First-principles data

1. GdCl3 (P63/m): r2SCAN meta-GGA volume 24.6 Å³/atom [experimental value: volume = 24.09 Å³/atom (diffraction)]